Simulation summary

With DFT-PBEsol, we obtain for a (001)-oriented Au1 Ni2 Sn1 surface (Cmcm) (4.3 Å thick) a surface energy of 1.23 J/m². Calculations on In_Sn (site 8 of 10) in Ge1 Sn5 (P1) (sublattice concentration 1/20) with DFT-PBEsol yield a density of states within about 0.4 eV of the Fermi level of 0.175 states/eV per atom. Calculations on an atomically thin sheet of As4 I3 P3 (Cm) (1 ML) with PBE+D3(BJ) yield a theoretical band gap of 0.00 eV. Calculations on V_Al× in Al1 Cu1 (P4/mmm) (supercell size: 32 atoms, chemical potential limit: Cu-rich) with revPBE (remark: doubtful: it includes the strain energy of another functional's geometry) yield a formation energy of 0.13 eV. Calculations on a (100)-oriented rocksalt germanium monotelluride surface (12.0 Å thick) with DFT-PBEsol (remark: doubtful: the cells may differ in a second way, such as a distortion that only some of them made, so their differences needn't come from the stated change) yield a theoretical band gap of 0.45 eV. Measurements on bulk GeTe (R3m) find an optical gap of 0.5 eV. Calculations on Ge2SiC (P3m1) with DFT (LDA) yield a volume of 15.7 Å³ per atom. Calculations on AlSb (F-43m) with DFT-PBE yield a volume of 30.1 Å³ per atom. In experiments on it, the volume is 28.86 Å³/atom (diffraction). With DFT-PBEsol, we obtain for Sb substituting for Nb in NbWSe4 (P-6m2) (1 in 4) a density of states within about 0.4 eV of the Fermi level of 0.293 states/eV per atom. Calculations on a sheet of Y3BiO4Cl4 with RPBE (remark: doubtful) yield an ionization energy of 6.37 eV. With SevenNet-0 (machine-learned potential), we obtain for NaBiSeTe (R3m) (remark: without LO-TO splitting) a highest zone-center phonon of 144 cm⁻¹. Calculations on a (100)-oriented B2 Nb1 Sc1 surface (Pmn2₁) (9.5 Å thick) with DFT-r2SCAN yield a work function of 3.48 eV. Calculations on V_Ge× (next to 1 Ge and 3 Sn) in Ge2 Si1 Sn3 (P3m1) (24-atom supercell, referenced to the pure elements) with DFT-PBEsol yield a formation energy of 1.27 eV. Calculations on Ni2 Pd1 Pt2 (Cm) with PET-OMat-S (machine-learned potential) yield a transverse speed of sound in a polycrystal of 2.144 km/s and an elastic Debye temperature of 299.5 K. With RPBE, we obtain for Mo1 Si8 Ta2 W1 (Cmm2) a density of states within about 0.4 eV of the Fermi level of 0.246 states/eV per atom. Calculations on a (100)-oriented Ag1 Co3 surface (I4/mmm) (5.5 Å thick) with DFT-r2SCAN yield a magnetic moment of 1.47 μB per atom. With optB88-vdW, we obtain for Sb substituting for Si (6-fold site) in NbReSi (P31m) (1 in 9) a density of states within about 0.4 eV of the Fermi level of 0.500 states/eV per atom. Calculations on an atomically thin sheet of Hf1 Pt1 Se3 Te1 (Pm) (2L) with r2SCAN+rVV10 yield a cleavage energy of 0.33 J/m². Calculations on a sheet of C (R-3m) (2 layers) with DFT (LDA) (remark: doubtful) yield a work function of 4.64 eV. Experimentally, C (graphene monolayer, P63/mmc) has a work function of 4.63 eV (monolayer, ultraviolet photoelectron spectroscopy). Calculations on a neutral Br interstitial in wurtzite LiBr (P63mc) (36-atom cell) with DFT-r2SCAN yield a theoretical widest gap near the Fermi level of 3.718 eV and a theoretical gap between filled and empty levels of 0.968 eV. Experimentally, undoped LiBr (rock salt, Fm-3m) has a band gap of 7.6 eV (mostly low-temperature values). Calculations on a (0001)-oriented trigonal tellurium surface (P3₂21) (7.9 Å thick) with DFT-PBEsol yield a work function of 4.96 eV. Experimentally, Te (P3121) has a work function of 4.73 eV (approximate, photoelectric threshold). With DFT (LDA), we obtain for V_Nb× (next to 6 Se) in Nb2 Se5 Te3 W2 (P3m1) (36-atom host supercell) a density of states within about 0.4 eV of the Fermi level of 0.446 states/eV per atom. With DFT-PBE, we obtain for N_O in ZrO₂ (zirconium oxide) (Ccce) (12.5% N doping, -3.6% biaxial strain in the (110) plane) a lattice constant a of 4.939 Å, a lattice constant b of 5.261 Å, a lattice constant c of 5.090 Å, a mean distance from the doped site to its 10 nearest neighbours of 2.427 Å and a change in volume per atom of 1.243 %. Calculations on an atomically thin sheet of Ga1 In3 Se2 Te2 (Cm) (2L) with DFT (LDA) (remark: doubtful) yield an ionization energy of 5.46 eV. With DFT-r2SCAN, we obtain for a neutral Si vacancy (site 2 of 4) in CSi7 (P-4m2) (32-atom cell) (remark: doubtful) a density of states within about 0.4 eV of the Fermi level of 0.137 states/eV per atom.